| Compound | Symmetry | Method | Remark | Calculated VBM–CBM gap [eV] | measured |
|---|---|---|---|---|---|
| NdHBr2 | P63/mmc, No. 194 | an optimally tuned hybrid | 4f levels left out | 5.45 | - |
| PtSi3P2 | P1, No. 1 | DD-r²SCANH with spin-orbit coupling | - | 0.92 | - |
| calcium bismuth tantalum oxide (CaBiTaO5) | Pbca, No. 61 | DFT-HSE06 | - | 4.37 | - |
| Mg2SnGeN4 | Pc | DFT-HSE06 | - | 3.05 | - |
| pyrochlore samarium dititanate | - | DFT-HSE06 | 4f levels left out | 4.53 | band gap 3.5 eV |
| high-temperature clinoenstatite (magnesium metasilicate) | - | DFT-HSE06 | - | 6.60 | MgSiO3 (enstatite, Pbca): band gap 8.8 eV (300 K, normal-incidence specular reflectance) |
| chalcopyrite copper aluminum selenide | - | DD-RSH-CAM with spin-orbit coupling | - | 2.97 | band gap 2.65 eV (chalcopyrite, 110 K, direct) |
| Zn2SnGeSb4 | I-4 | HSEsol | - | 0.57 | - |
| magnesium cadmium sulfide (Mg3CdS4) | Pmn21, No. 31 | DFT-r2SCAN | - | 3.40 | - |
| CuGaTeS | Cc, No. 9 | r²SCANh | - | 1.60 | - |
| calcite-type gallium orthoborate | - | r²SCANh | - | 6.14 | - |
| calcite lutetium orthoborate | - | G0W0 with spin-orbit coupling | - | 7.93 | - |
| AgPtPS2 | Cmc21 | DFT-HSE06 | - | 0.89 | - |
| dilanthanum trisulfide | P21/m, No. 11 | G0W0 with spin-orbit coupling | - | 2.48 | La2S3 (phase not stated): band gap 2.7 eV |
| zinc blende beryllium selenide | - | DD-RSH-CAM with spin-orbit coupling | - | 3.83 | band gap 4.0 eV |
| LaNd3Ga4O12 | Pm | an optimally tuned hybrid | 4f levels left out | 6.12 | - |
| Mg4Te3S | R3m, No. 160 | DD-r²SCANH with spin-orbit coupling | - | 3.18 | - |
| AgBS2 | I-42d, No. 122 | DFT-HSE06 | - | 3.01 | - |
| MnAu2GeS4 | I-4, No. 82 | DFT-r2SCAN | - | 0.52 | - |
| Sc7Pd2Te2 | Imm2 | DFT-r2SCAN | - | 0.00 | - |
| CuAu-type InGaAs2 | - | DFT-HSE06 | - | 0.62 | Ga0.5In0.5As (alloy, F-43m): band gap 0.72 eV (polycrystal, 300 K, direct, n = 5e16 to 2.5e18 cm-3, photoconductivity) |
| AcAsO | Cmcm | DFT-HSE06 | - | 0.00 | - |
| double perovskite tricalcium tungstate | - | r²SCANh | - | 4.51 | band gap 3.6 eV (powder, diffuse reflectance) |
| chalcopyrite BeSnAs2 | - | DD-RSH-CAM with spin-orbit coupling | - | 1.20 | - |
| strontium hafnium titanium oxide (Sr4Hf3TiO12) | P-1, No. 2 | PBE0 | - | 5.12 | - |
| Ge2TeS | P21/m, No. 11 | HSE06 with spin-orbit coupling | - | 0.83 | - |
| RbLiCrO4 | P31c | DFT-HSE06 | - | 4.43 | - |
| olivine magnesium orthogermanate | - | DD-r²SCANH with spin-orbit coupling | - | 7.41 | Mg2GeO4 (spinel, Fd-3m): optical gap 5.1 eV (film, spectroscopic ellipsometry) |
| Gd3ONSe2 | C2/m, No. 12 | DFT-HSE06 | - | 2.77 | - |
| barium polonide | Fm-3m, No. 225 | DFT-HSE06 | - | 2.06 | - |
| CuScSeS | P3m1, No. 156 | DD-r²SCANH with spin-orbit coupling | - | 1.50 | - |
| rubidium lithium beryllium telluride (RbLiBeTe2) | Cmme, No. 67 | DFT-HSE06 | - | 3.13 | - |